First-principles data

RbNaS in P4/nmm, -0.5% uniaxial strain along [001] by DFT-PBEsol → volume per atom 27.1 Å3/atom [experiment: unstrained RbNaS (P4/nmm): volume 27.78 Å³/atom (diffraction)]
silicon carbide (SiC) in Imm2, +1.6% biaxial strain in the (100) plane by GFN1-xTB (tight binding) → volume per atom 11.9 Å3/atom [experiment: unstrained SiC (R3m): volume 10.33 Å³/atom (diffraction)]
Heusler LaAg2In by DFT-r2SCAN → volume per atom 23.3 Å3/atom [experiment: volume 22.90 Å³/atom (diffraction)]
CrB-type vanadium monoboride in Cmcm by DFT-PBEsol → volume per atom 8.9 Å3/atom [experiment: volume 9.43 Å³/atom (diffraction)]
Mg2YPd3 in P4/mmm by r2SCAN+SOC → volume per atom 17.7 Å3/atom
Sr2Cd2SiGe in P4mm by MACE-MPA-0 (machine-learned potential) → volume per atom 26.5 Å3/atom
BaPdCdGa in R3m by vdW-DF3-opt2 → volume per atom 26.0 Å3/atom
Ruddlesden-Popper Ba2ZrO4 by rigid-ion Morse (force field) → volume per atom 17.0 Å3/atom [experiment: volume 17.16 Å³/atom (diffraction)]
In3PAs2 in I-4m2 by PBEsol+D3(BJ) → volume per atom 26.4 Å3/atom
HfNb2Al in P4/mmm by DFT-PBEsol → volume per atom 17.9 Å3/atom
fcc copper, +1% biaxial strain in the (110) plane by r2SCAN+D3(BJ) → volume per atom 11.3 Å3/atom [experiment: unstrained Cu (Fm-3m): volume 11.81 Å³/atom (diffraction)]
TiW5 in P-3m1 by DFT-PBEsol → volume per atom 15.5 Å3/atom
Sc4O2SbTe in P-6m2 by SevenNet-0 (machine-learned potential) → volume per atom 17.3 Å3/atom
CaGeP2O8 in C2/m by DFT-HSE06 → volume per atom 11.7 Å3/atom [experiment: CaGeP2O8 (C2/c): volume 11.48 Å³/atom (293 K, diffraction)]
Al8NP7 in P-4m2 by DFT-r2SCAN → volume per atom 18.9 Å3/atom
Mo2RhIr in Pmmm by DFT-r2SCAN → volume per atom 14.7 Å3/atom